First-principles data

The (101) surface plane of Nb₆HfMgO₁₁ in P2₁/m, no. 11 was studied in r2SCAN (remark: may be polar), where its surface energy equals 1.51 J/m². Within the study of doping limits (r²SCAN+rVV10, against HSE06's band edges), SbF5 in C2/c is found to have a n-type doping limit below the conduction-band bottom of 0.67 eV and a p-type doping limit above the valence-band top of -0.05 eV. An interstitial H atom in Al₂Mn₃Si₄ in C222, no. 21 was studied in r2SCAN, where its volume that one added H atom takes up equals 5.6 Å³ and its change of the cell's net moment with one H atom added equals 0.62 μB. Mg4Cd4O(O2)F12 in R3m was studied in r²SCAN+rVV10, where its formation energy equals -2.85 eV per atom. Within r2SCAN, B8SbAs5P2 in Pm is found to have a formation energy of -0.11 eV per atom. AlLiRb₂As₂ in Ibam, no. 72 was studied in r²SCAN+rVV10, where its formation energy equals -0.78 eV per atom. Ta₂S in P4/nmm, no. 129 was studied in r2SCAN, where its volume equals 17.4 Å³ per atom. As measured, Ta2S (Pbcm) has a volume of 17.35 Å³/atom (diffraction). scheelite-type MoCaO₄ was studied in r²SCAN+rVV10, where its bulk modulus equals 90 GPa. Experiment gives it a bulk modulus of 81 GPa (powellite, single crystal, 298 K, adiabatic).